Simulation summary

Crystal	Space group	Case	Theory	Calculated E$_{g}$^dir [eV]	experiment
O$_{2}$Ti(001) surface	Pnma	13.5 Å film	PBE	2.749	bulk O2Ti (anatase, I41/amd): smallest direct gap 3.98 eV (experiment quoted from earlier work)
KS$_{2}$Y(11$\bar{2}$0) surface	R$\bar{3}$m	8.1 Å film	r2SCAN	2.900	-
AsNiP(010) surface	Pca2$_{1}$	5.6 Å film	r2SCAN	0.339	-
TlI	Cmcm	sheet, 1 layer	HSE06@PBE	3.410	bulk TlI (Cmcm): band gap 2.8 eV
GaN	-	-	PBEsol	1.912	band gap 3.44 eV (hexagonal, 298 K)
CdF$_{2}$	-	(111) thin film, about 10 Å thick, with Cl for the outermost F	PBE	2.879	-
Al$_{2}$GaSb$_{3}$(11$\bar{2}$0) surface	P3m1	8.7 Å film	PBEsol	1.050	-
HfSiC2	R3m	(11-20) surface, 9.9 Å film	HSE06@PBE	1.739	-